Calculations on B1 cesium chloride with MS2 yield an atomic volume of 42.8 Å³ per atom. When it is measured, the volume is 43.24 Å³/atom (diffraction).

With GGA-PBEsol, we obtain for monoclinic HZO [Pc] an atomic volume of 11.5 Å³ per atom.

With PET-OMat-S (machine-learned potential), we obtain for rhombohedral Ga3AlP4 [R3m] (at p = 4.5 GPa) an atomic volume of 19.8 Å³ per atom.

With PET-OMat-S (machine-learned potential), we obtain for tetragonal BaSrHf2O6 [P4/mmm] (uniaxial strain ∥ [110]: -1%) (remark: doubtful: the cells may differ in a second way, such as a distortion that only some of them made, so their differences needn't come from the stated change) an atomic volume of 14.4 Å³ per atom.

Calculations on rhombohedral HfSiC2 [R3m] (ε_biax = +0.75% in the (0001) plane) with GGA-PBE yield an atomic volume of 13.4 Å³ per atom.

Calculations on tetragonal InGa2P3 [I-4m2] with SevenNet-0 (machine-learned potential) yield an atomic volume of 22.5 Å³ per atom.

Calculations on wurtzite magnesium selenide (ε_biax = +4.5% in the (11-20) plane) with MACE-MPA-0 (machine-learned potential) yield an atomic volume of 28.6 Å³ per atom.

Calculations on trigonal SnMoS2Se2 [P3m1] (ε_biax = +1.6% in the (0001) plane) with rVV10 yield an atomic volume of 22.7 Å³ per atom.